Simulation summary

r²SCAN+rVV10 run on C4Cl4S3 (P-1) finished: volume = 20.4 Å³/atom; vs experimental value: volume 21.18 Å³/atom (180 K, diffraction)
MACE-MPA-0 (machine-learned potential) run on Ag2 Ge2 Sm1 (I4/mmm, No. 139) finished: volume = 20.4 Å³/atom
SOGGA run on CuIrCoSn (F-43m) finished: volume = 13.7 Å³/atom
PET-OMAD-S+D3(BJ) (machine-learned potential) run on γ-indium(II) selenide (R3m, No. 160), +2% uniaxial strain along [1-100] finished: volume = 27.5 Å³/atom
r²SCAN+D3(BJ) run on As2 La1 Na3 (P-3m1, No. 164) finished: volume = 23.4 Å³/atom
r²SCAN run on Ba1 Se3 Y2 (P-3m1, No. 164), P3m1 order with 33% unlike pairs finished: volume = 27.2 Å³/atom
rev-vdW-DF2 run on Hf1 Se6 Zr2 (P-31c, No. 163), -1% biaxial strain in the (0001) plane finished: volume = 24.6 Å³/atom
PBEsol run on Mo3Te4 (R-3), +2% uniaxial strain along [0001] finished: volume = 24.9 Å³/atom; vs experimental value: unstrained Mo3Te4 (R-3): volume 24.94 Å³/atom (293 K, diffraction)
PET-MAD-S 1.6 (machine-learned potential) run on Ba2 Ni1 Pt1 S6 (Fm-3m, No. 225), at 1 GPa finished: volume = 21.1 Å³/atom
vdW-DF2 run on BaCd3O4 (Cmmm) finished: volume = 16.6 Å³/atom
PET-OMat-S (machine-learned potential) run on CrB-type manganese monoboride, -1.6% biaxial strain in the (010) plane finished: volume = 8.1 Å³/atom; vs experimental value: unstrained MnB (Pnma): volume 8.59 Å³/atom (300 K, diffraction)
r²SCAN run on Ba1 F1 Ga1 O4 Sr2 (I4/mcm, No. 140) finished: volume = 15.2 Å³/atom
PET-OMAD-S+D3(BJ) (machine-learned potential) run on As4 Ga2 Sr3 (C2/c, No. 15), -1.6% biaxial strain in the (100) plane finished: volume = 24.6 Å³/atom
HSE06 run on C3 Y4 (I-43d, No. 220) finished: volume = 17.3 Å³/atom
PET-OMat-S (machine-learned potential) run on ordered Zn0.75Hg0.25Se (Cm, No. 8) finished: volume = 25.3 Å³/atom
r²SCAN run on Cu2 Si1 Te4 Zn1 (Fmm2, No. 42) finished: volume = 26.6 Å³/atom